Simulation summary

Hg$_2$SeTe (P3m1), keeping the Cd$_2$SeTe lattice
functional: HSEsol
computed band gap: 0.00 eV

Mo$_3$VP$_4$ (Pmm2), +3% strain along [001], no Poisson relaxation
functional: LDA
computed band gap: 0.00 eV

GaCu$_2$Ag (F$\bar{4}$3m)
functional: PBE
computed band gap: 0.00 eV

Ta$_3$LaO$_9$ (C2/m), uniaxial [010] strain of +2%
functional: PBEsol
computed band gap: 2.23 eV
lab value: unstrained Ta3LaO9 (perovskite): band gap 3.87 eV

BiSbTe$_3$, nanosheet, biaxially strained in plane by +3.2%
functional: PBE+rVV10L
computed band gap: 0.49 eV

SnSSe (P-3m1), +1.5% biaxial strain in the (0001) plane, other dimensions held
functional: GW (G0W0@PBE)
computed band gap: 1.32 eV
lab value: SnSSe (alloy, P-3m1): band gap 1.59 eV (nanostructure, diffuse reflectance)

Mo$_3$TaS$_4$Se$_4$ (P3m1)
functional: rev-vdW-DF2
computed band gap: 0.00 eV

HgAg$_5$SbO$_6$ (P$\bar{3}$1c)
functional: LDA
computed band gap: 0.00 eV

Sn$_2$CuAgNi$_4$ (R$\bar{3}$m), (10$\bar{1}$0)-plane biaxial strain: +1.5%, cell clamped out of plane
functional: PBE
computed band gap: 0.00 eV

LaSb2As3 (P-6m2), +1.5% biaxial strain in the (10-10) plane, other dimensions held
functional: PBE
computed band gap: 0.00 eV

wurtzite AlN (P6$_3$mc), +3% strain along [11$\bar{2}$0], no Poisson relaxation
functional: B3PW91
computed band gap: 5.68 eV
lab value: unstrained AlN (2H, P63mc): band gap 6.2 eV (direct)

Zn$_2$SSe (P3m1), (0001) in-plane biaxial strain of +1%
functional: PBE
computed band gap: 1.38 eV